Re2Al (I4/mmm): calculated and measured properties

### Lattice constant c
| source | value | notes |
|---|---|---|
| LDA | 9.517 Å | calculated |
| PBE | 9.646 Å | calculated |
| rVV10 | 9.689 Å | calculated |
| r2SCANh | 9.472 Å | calculated |
| r2SCAN0 | 9.446 Å | calculated |
| vdW-DF-cx | 9.596 Å | calculated |
| PBE0 | 9.478 Å | calculated |
| PBE+D3 | 9.546 Å | calculated |
| r²SCAN | 9.564 Å | calculated |
| HSE06 | 9.49 Å | calculated |
| PBEsol | 9.61 Å | calculated |
| MS2 | 9.557 Å | calculated |
| revPBE+D3 | 9.496 Å | calculated |
| optB86b-vdW | 9.619 Å | calculated |
| lab | 9.58 Å | powder |

### Lattice constant a
| source | value | notes |
|---|---|---|
| HSE06 | 2.986 Å | calculated |
| r2SCAN+D4 | 2.979 Å | calculated |
| rVV10 | 3.022 Å | calculated |
| PBE | 2.998 Å | calculated |
| revTPSS | 2.97 Å | calculated |
| MS2 | 2.968 Å | calculated |
| LDA | 2.954 Å | calculated |
| r2SCAN+rVV10 | 2.978 Å | calculated |
| HSEsol | 2.971 Å | calculated |
| PBE0 | 2.988 Å | calculated |
| vdW-DF2 | 3.055 Å | calculated |
| r²SCAN | 2.984 Å | calculated |
| BLYP | 3.03 Å | calculated |
| PBEsol | 2.967 Å | calculated |
| lab | 2.98 Å | powder |